Simulation summary

- BiK₃SbCl₉ [No. 156]: GGA-PBE ρ_calc 2.650 g cm⁻³, average distance from each atom to its closest neighbor 2.789 Å, a 7.668 Å, c-axis lattice parameter 9.438 Å, average K-site bond length (12 nearest neighbors) 3.841 Å
- RuNi [No. 166]: GGA-PBEsol ρ_calc 11.02 g cm⁻³, average distance from each atom to its closest neighbor 2.555 Å, a 2.590 Å, c-axis lattice parameter 12.43 Å, average Ru-site bond length (12 nearest neighbors) 2.573 Å
- BiI [No. 216]: r2SCAN+D3(BJ) ρ_calc 5.389 g cm⁻³, average distance from each atom to its closest neighbor 3.227 Å, a 7.453 Å, shortest interatomic distance involving Bi 3.227 Å
- NbHfSr₂O₆ [No. 87]: GGA-PBEsol ρ_calc 6.837 g cm⁻³, average distance from each atom to its closest neighbor 2.144 Å, a 5.680 Å, c-axis lattice parameter 8.169 Å, average Nb-site bond length (6 nearest neighbors) 2.017 Å
- B2 AlIr [No. 221]: r²SCAN ρ_calc 13.56 g cm⁻³, average distance from each atom to its closest neighbor 2.593 Å, a 2.994 Å, average Ir-site bond length (8 nearest neighbors) 2.593 Å; vs measured: density = 13.709 g/cm³ (X-ray), a = 2.977 Å (B2)
- Sn₃Zr₂O₁₀ [No. 65]: GGA-PBE ρ_calc 6.031 g cm⁻³, average distance from each atom to its closest neighbor 2.097 Å, a 6.873 Å, b-axis length 6.901 Å, c-axis lattice parameter 16.22 Å, average Zr-site bond length (6 nearest neighbors) 2.111 Å
- SiO2 [I41/amd]: GGA-PBE ρ_calc 3.762 g cm⁻³, average distance from each atom to its closest neighbor 1.771 Å, a 3.529 Å, c-axis lattice parameter 8.518 Å, shortest interatomic distance involving Si 1.771 Å; vs measured: SiO2 (phase not stated): density = 2.65 g/cm³ (crystalline)
- ZnHgTe2 [P4/mmm]: GGA-PBEsol ρ_calc 8.617 g cm⁻³, average distance from each atom to its closest neighbor 2.922 Å, a 4.145 Å, c-axis lattice parameter 5.845 Å, average Zn-site bond length (6 nearest neighbors) 2.928 Å
- CuCdS₂ [No. 160]: GGA-PBEsol ρ_calc 4.856 g cm⁻³, average distance from each atom to its closest neighbor 2.338 Å, a 3.831 Å, c-axis lattice parameter 38.76 Å, average Cu-site bond length (4 nearest neighbors) 2.282 Å
- YIn2N3 [P-3m1]: GGA-PBE ρ_calc 7.339 g cm⁻³, average distance from each atom to its closest neighbor 2.386 Å, a 3.407 Å, c-axis lattice parameter 8.115 Å, average In-site bond length (6 nearest neighbors) 2.385 Å
- AlScN₂ [No. 166]: GGA-PBEsol ρ_calc 4.268 g cm⁻³, average distance from each atom to its closest neighbor 2.109 Å, a 3.030 Å, c-axis lattice parameter 14.68 Å, average Al-site bond length (6 nearest neighbors) 2.083 Å
- AlGaN₂ [No. 156], P3m1-ordered, unlike-pair fraction 33%: GGA-PBEsol ρ_calc 4.743 g cm⁻³, average distance from each atom to its closest neighbor 1.910 Å, a 3.147 Å, c-axis lattice parameter 15.28 Å
- Mg3ZnO4 [Pm-3m], +2% biaxial strain in the (001) plane: GGA-PBE ρ_calc 4.203 g cm⁻³, average distance from each atom to its closest neighbor 2.104 Å, shortest center-to-vertex distance in the O coordination polyhedron 2.104 Å, largest O–ligand distance in the first coordination shell 2.179 Å, perpendicular strain ε_⊥ along the (001) normal -1.510 %
- CdIn2HfO4 [P-3m1]: PBE+D3(BJ) ρ_calc 6.861 g cm⁻³, average distance from each atom to its closest neighbor 2.093 Å, a 3.280 Å, c-axis lattice parameter 15.18 Å, average Hf-site bond length (6 nearest neighbors) 2.119 Å
- CoP [Pnma]: GGA-PBEsol ρ_calc 6.748 g cm⁻³, average distance from each atom to its closest neighbor 2.180 Å, a 5.002 Å, b-axis length 3.233 Å, c-axis lattice parameter 5.471 Å, average Co-site bond length (6 nearest neighbors) 2.268 Å; vs measured: density = 6.24 g/cm³ (MnP type), a = 5.08, b = 3.28, c = 5.59 Å (powder X-ray diffraction, on the paper's own axes)
- CaZrNi10 [P6/mmm]: GGA-PBE ρ_calc 7.485 g cm⁻³, average distance from each atom to its closest neighbor 2.474 Å, a 4.816 Å, c-axis lattice parameter 7.933 Å, average Ca-site bond length (18 nearest neighbors) 3.014 Å
- rutile TaO₂ [No. 136]: r²SCAN ρ_calc 10.02 g cm⁻³, average distance from each atom to its closest neighbor 2.001 Å, a 4.974 Å, c-axis lattice parameter 2.852 Å, average Ta-site bond length (6 nearest neighbors) 2.055 Å; vs measured: density = 10 g/cm³ (tetragonal, 298 K), a = 4.709, c = 3.065 Å (tetragonal)
- TaZrHfN₃ [No. 156]: GGA-PBE ρ_calc 11.85 g cm⁻³, average distance from each atom to its closest neighbor 2.240 Å, a 3.198 Å, c-axis lattice parameter 15.60 Å, average Ta-site bond length (6 nearest neighbors) 2.219 Å
- WSnTe₈ [No. 89]: GGA-PBE ρ_calc 6.231 g cm⁻³, average distance from each atom to its closest neighbor 2.892 Å, a 6.606 Å, c-axis lattice parameter 8.081 Å, average Sn-site bond length (8 nearest neighbors) 3.267 Å
- RuBiO₃ [No. 160]: GGA-PBE ρ_calc 8.848 g cm⁻³, average distance from each atom to its closest neighbor 2.067 Å, a 5.781 Å, c-axis lattice parameter 6.964 Å, average Ru-site bond length (6 nearest neighbors) 2.052 Å
- Cd₃SSeTe [No. 8], Cm-ordered, unlike-pair fraction 57%: GGA-PBEsol ρ_calc 5.525 g cm⁻³, average distance from each atom to its closest neighbor 2.603 Å, a 7.502 Å, b-axis length 13.03 Å, c-axis lattice parameter 7.506 Å, lattice parameter β (conventional cell) 109.3 deg
- Cd2STe [P4/mmm]: GGA-PBE ρ_calc 6.445 g cm⁻³, average distance from each atom to its closest neighbor 2.915 Å, a 4.122 Å, c-axis lattice parameter 5.831 Å, average Cd-site bond length (6 nearest neighbors) 2.915 Å
- α-PbO2-type SnO₂ [No. 60]: GGA-PBE ρ_calc 6.811 g cm⁻³, average distance from each atom to its closest neighbor 2.059 Å, a 4.778 Å, b-axis length 5.810 Å, c-axis lattice parameter 5.293 Å, average Sn-site bond length (7 nearest neighbors) 2.259 Å; vs measured: a = 4.714, b = 5.727, c = 5.214 Å (powder, X-ray diffraction, on the paper's own axes); SnO2 (P42/mnm): density = 7 g/cm³ (288 to 298 K)
- AlScGa₂O₆ [No. 123]: GGA-PBEsol ρ_calc 4.482 g cm⁻³, average distance from each atom to its closest neighbor 1.991 Å, a 3.823 Å, c-axis lattice parameter 7.793 Å, average Ga-site bond length (12 nearest neighbors) 2.733 Å
- Zr₃SrBa₂O₉ [No. 25]: GGA-PBEsol ρ_calc 5.973 g cm⁻³, average distance from each atom to its closest neighbor 2.223 Å, a 4.162 Å, b-axis length 12.48 Å, c-axis lattice parameter 4.174 Å, average Zr-site bond length (6 nearest neighbors) 2.084 Å
- VRu₃O₆ [No. 146]: GGA-PBEsol (remark: doubtful) ρ_calc 7.519 g cm⁻³, average distance from each atom to its closest neighbor 1.943 Å, a 4.711 Å, c-axis lattice parameter 15.52 Å, average Ru-site bond length (6 nearest neighbors) 2.049 Å
- theta-Al2O3 [C2/m]: GGA-PBEsol ρ_calc 3.593 g cm⁻³, average distance from each atom to its closest neighbor 1.791 Å, a 11.81 Å, b-axis length 2.919 Å, c-axis lattice parameter 5.634 Å, lattice parameter β (conventional cell) 104.1 deg; vs measured: density = 3600 kg/m³ (θ, approximate value), a = 11.854, b = 2.904, c = 5.622 Å (neutron powder diffraction, on the paper's own axes)
- C₃Si₅ [No. 15]: GGA-PBE ρ_calc 2.828 g cm⁻³, average distance from each atom to its closest neighbor 1.835 Å, a 6.731 Å, b-axis length 9.322 Å, c-axis lattice parameter 7.412 Å, lattice parameter β (conventional cell) 117.0 deg
- HgPt₂S₃ [No. 164]: r²SCAN ρ_calc 9.755 g cm⁻³, average distance from each atom to its closest neighbor 2.440 Å, a 7.124 Å, c-axis lattice parameter 5.321 Å, average S-site bond length (3 nearest neighbors) 2.378 Å
- Ga2SbBi [R3m]: GGA-PBEsol ρ_calc 6.487 g cm⁻³, average distance from each atom to its closest neighbor 2.672 Å, a 4.396 Å, c-axis lattice parameter 21.57 Å, average Ga-site bond length (4 nearest neighbors) 2.694 Å
- AgAuSb₃ [No. 5]: GGA-PBEsol ρ_calc 9.191 g cm⁻³, average distance from each atom to its closest neighbor 2.772 Å, a 6.468 Å, b-axis length 11.60 Å, c-axis lattice parameter 6.455 Å, lattice parameter β (conventional cell) 90.89 deg
- VTa₅C₆ [No. 47]: GGA-PBE ρ_calc 13.01 g cm⁻³, average distance from each atom to its closest neighbor 2.203 Å, a 3.137 Å, b-axis length 4.447 Å, c-axis lattice parameter 9.406 Å, average V-site bond length (6 nearest neighbors) 2.193 Å